Computed values

Q: What does HSE06+D3 give for ordoñezite (ZnSb$_{2}$O$_{6}$)?
A: The calculated band gap E$_{g}$ is 3.07 eV.
As measured, it has a band gap of 3.31 eV (single crystal, 295 K, UV-vis absorption edge).

Q: What does BEEF-vdW give for rock-salt LuN?
A: The a-axis lattice constant is 4.783 Å.
As measured, LuN (Fm-3m) has a = 4.765 Å (rocksalt).

Q: What does PBE+U give for perovskite MnNaF$_{3}$?
A: The bulk modulus B is 58 GPa.

Task: estimate the r²SCAN+rVV10 result for tetragonal spinel Mn$_{3}$O$_{4}$.
Answer: ΔH$_{f}$ -2.12 eV/atom
As measured, Mn3O4 (I41/amd) has a formation enthalpy of -1378.8 kJ/mol (298 K).

Task: estimate the LDA result for gillespite I (FeBaSi$_{4}$O$_{10}$).
Answer: total magnetic moment per atom 0.25 μB per atom

Task: estimate the B3LYP result for defect stannite In$_{2}$HgTe$_{4}$.
Answer: shear modulus of a randomly oriented polycrystal 12.8 GPa, isotropic Young's modulus 32.1 GPa, isotropic Poisson's ratio 0.248, stiffness matrix element C11 33.5 GPa, stiffness matrix element C12 19.6 GPa and stiffness matrix element C13 13.8 GPa
In experiments on it, the C11 is 43.1 GPa (defect stannite, single crystal, 77 K or room temperature, ultrasonic pulse superposition), the C12 is 25.4 GPa (defect stannite, single crystal, 77 K or room temperature, ultrasonic pulse superposition) and the C13 is 21.8 GPa (defect stannite, single crystal, 77 K or room temperature, ultrasonic pulse superposition).

Q: What does rVV10 give for SnTiRh$_{2}$ (#139)?
A: The cell volume per atom is 16.2 Å3/atom.

Q: What does r2SCAN give for tetragonal LaC2 (I4/mmm)?
A: The a-axis lattice constant is 3.954 Å and the cell parameter along the c axis is 6.577 Å.
Experimentally, it has a = 3.94, c = 6.572 Å (body-centred tetragonal).

Q: What does HSEsol give for MnP-type IrSi (#62)?
A: The cell volume per atom is 13.7 Å3/atom.
Experiment gives IrSi (Pnma) a volume of 13.99 Å³/atom (diffraction).

Task: estimate the PBE0 result for CsCl-type CsBr (Pm-3m).
Answer: static dielectric constant κ 8.5
When it is measured, the static permittivity is 6.67.

Q: What does RPBE give for Pd$_{3}$Gd (#221)?
A: The a-axis lattice constant is 4.193 Å.
In experiments on it, a = 4.085 Å (304 K, X-ray diffraction).

Q: What does rVV10 give for WAg$_{2}$O$_{4}$ (#34) (remark: without LO-TO splitting)?
A: The highest-frequency Γ mode without LO–TO splitting is 841 cm^-1.
As measured, WAg2O4 (Fd-3m) has a highest zone-centre phonon of 912 cm⁻¹ (powder, micro-Raman).